| crystal | symmetry | system | method | volume [Å³/atom] | expt. |
|---|---|---|---|---|---|
| orthorhombic Mo3 Ti1 | Immm | - | DFT-HSE06 | 15.4 | - |
| tetragonal YSi2 | - | biaxially strained by -1.5% in the (110) plane | DFT-HSE06 | 18.7 | unstrained YSi2 (P6/mmm): volume 17.71 Å³/atom (diffraction) |
| orthorhombic Nb2 Ta1 | Cmcm | - | PET-MAD-S 1.6 (machine-learned potential) | 18.2 | - |
| orthorhombic Al1 O3 Y1 | Imma | - | SCAN+rVV10 | 10.0 | Al1 O3 Y1 (P63/mmc): volume 12.34 Å³/atom (diffraction) |
| orthorhombic ordered ZnS0.4Se0.6 | Imm2 | - | PET-MAD-S 1.6 (machine-learned potential) | 21.4 | - |
| trigonal Mo3 Pt1 S7 Te1 | P3m1 | - | HSE06+D3(BJ) | 17.7 | - |
| rhombohedral C1 Ge1 | R3m | - | MS-PBEl | 11.9 | - |
| tetragonal Al2 In1 N3 | I-4m2 | biaxially strained by +1% in the (001) plane | DFT-r2SCAN | 12.1 | - |
| Mg6IrAg2 | P-3m1 | - | PET-OMAD-S (machine-learned potential) | 18.1 | - |
| monoclinic Hf2 S5 Se1 Ti1 | Cm | - | rVV10 | 22.3 | - |
| Cd3SSe2 | Cm | - | Stillinger-Weber (force field) | 26.7 | - |
| B2 NiMn | - | uniaxially strained by +3% along [111] | r2SCAN+rVV10 | 12.6 | unstrained NiMn (Pm-3m): volume 13.23 Å³/atom (diffraction) |
| monoclinic K1 La1 Rb1 Te4 Y1 | P2/m | biaxially strained by -0.8% in the (001) plane | DFT-HSE06 | 38.2 | - |
| tetragonal Bi2 Cu2 O2 S1 Se1 | P4mm | - | rVV10 | 17.5 | - |
| Li2O | P42/mnm | -3.6% biaxial strain in the (110) plane | PET-OMat-S (machine-learned potential) | 9.0 | unstrained Li2O (Fm-3m): volume 8.18 Å³/atom (diffraction) |
| Ir2InGa | P4/mmm | - | MS-PBEl | 15.2 | - |